* BaS2 (I4/mcm): r2SCAN computed bandgap energy 1.8 eV; vs experimental value: BaS2 (C2/c): band gap = 2.72 eV (nanostructure, diffuse reflectance)
* brannerite-type MnV2O6 (C2/m): r2SCAN+rVV10 computed bandgap energy 0.5 eV; vs experimental value: band gap = 1.31 eV (powder, diffuse reflectance)
* Ag2S3 (Fdd2): PBE0-1/3 computed bandgap energy 3.3 eV
* LiY2AuO2Te2 (P-4m2), uniaxially strained by +0.8% along [100]: HSE06 computed bandgap energy 1.4 eV
* MoP (P-6m2), +1.5% biaxial strain in the (11-20) plane: LDA computed bandgap energy 0.0 eV; vs experimental value: unstrained MoP (P-6m2): band gap = 0 eV (a metal, no gap)
* PbHg4Te5 (Imm2): HSE06 computed bandgap energy 1.0 eV
* Mg2CdHgS3Se (Pm): HSE06 computed bandgap energy 2.1 eV
* YSeO3F (P2_1/m), +1.5% strain along [100], no Poisson relaxation: HSE06 computed bandgap energy 5.6 eV
* clinosafflorite (CoAs2), uniaxially strained by +0.5% along [010]: LC-ωPBE computed bandgap energy 3.9 eV; vs experimental value: unstrained CoAs2 (P21/c): band gap = 0.35 eV (thermal gap, approximate)
* Ta5VC6 (P-3m1): HSE06 computed bandgap energy 0.0 eV
* Hf4ZrRh (P4/mmm): HSE06 computed bandgap energy 0.0 eV
* Y2C3N6 (C2/m), under biaxial strain of -2.4% in the (001) plane: AM05 computed bandgap energy 2.4 eV
* SiGe (Imm2): GFN1-xTB (tight binding) computed bandgap energy 0.0 eV; vs experimental value: Si0.5Ge0.5 (alloy, amorphous): optical gap = 1.45 eV (film, hydrogenated a-Si,Ge:H, about 50 at.% Ge, glow discharge, Tauc plot)
* Sn5Pb2Si3 (R3m): optB88-vdW computed bandgap energy 0.0 eV
* LiCdPTe4 (I-4): DD-RSH-CAM computed bandgap energy 1.5 eV
* Mg2CdZnSe4 (Amm2): LDA computed bandgap energy 1.3 eV